Simulation summary

## Zr2SnPtSe8, isolated sheet, lattice parameters set to Zr2SnPtS8 values
HSE06 results
theoretical electronic band gap: 0.77 eV

## ThAl [Cmcm]
r²SCAN results
lattice constant a: 4.489 angstrom
unit-cell parameter b: 11.46 angstrom
unit-cell parameter c: 4.183 angstrom
theoretical density: 7.999 g/cm3
average nearest-neighbor distance: 2.911 angstrom
shortest center-to-vertex distance in the Th coordination polyhedron: 3.181 angstrom
measured: a = 4.42 Å (on the paper's own axes), density 8.111 g/cm³ (X-ray density)